| Compound | Symmetry | Case | Functional | Calculated band-gap energy [eV] | expt. |
|---|---|---|---|---|---|
| (110)-oriented Zr4NbZn5 surface | P4/mmm | t_film = 4.8 Å | optB88-vdW | 0.00 | - |
| (010)-oriented AuAl surface | Pnma | t_film = 3.5 Å | MGGAC | 0.00 | bulk AuAl (phase not stated): band gap 0 eV (metallic, no gap) |
| MgHfN2 | Fdd2 | - | HSE06 | 3.61 | - |
| (110)-oriented Heusler YAg2In surface | - | t_film = 9.7 Å | GGA-PBEsol | 0.00 | - |
| (100)-oriented InGaSSe surface | P2/m | t_film = 18.9 Å | HISS | 0.00 | - |
| (10-11)-oriented magnesium hafnate surface | R-3 | t_film = 4.4 Å | HSE06 | 5.29 | - |
| MgLa2IrO6 | P21/c | (010) surface, 5.6 Å film | HSE06 | 1.58 | - |
| HfPd4Zn5 | P4/mmm | (110) surface, 8.7 Å film | HSE06 | 0.00 | - |
| InSbTe3 | P2/m | - | HSE06 | 0.00 | - |
| K2TiBr4I2 | C2/m | - | HSE12 | 2.81 | - |
| (001)-oriented In6GaBi2 surface | C2/m | t_film = 7.9 Å | HISS | 0.00 | - |
| (10-10)-oriented RbBS2 surface | R-3c | t_film = 7.6 Å | GGA-PBEsol | 2.71 | - |
| (110)-oriented CaAlSi surface | I4_1md | t_film = 13.4 Å | HSE06 | 0.00 | bulk CaAlSi (P-6m2): band gap 0 eV (a metal, no gap) |
| BaLaAgS3 | P21/m | (010) surface, 4.2 Å film | HISS+SOC | 3.49 | - |
| (10-10)-oriented AgCrTe2 surface | R-3m | t_film = 4.5 Å | HSE06 | 0.00 | - |
| Au2In3 | P63/mmc | (0001) surface, 6.6 Å film | vdW-DF | 0.00 | - |